{"formula": "YTh3C2As2", "sg": "R-3m", "xc": "DFT-PBEsol", "volume [Å³/atom]": 21.7}
{"formula": "indium sesquiselenide", "sg": "C2", "xc": "r²SCAN+rVV10", "volume [Å³/atom]": 26.0, "experiment": "In2Se3 (R-3m): volume = 27.85 Å³/atom (diffraction)"}
{"formula": "Mg5Tl2Ga", "sg": "I4/mcm", "xc": "DFT-r2SCAN", "volume [Å³/atom]": 22.1}
{"formula": "MgCoCrS4", "sg": "Imma", "xc": "DFT-r2SCAN", "volume [Å³/atom]": 17.7}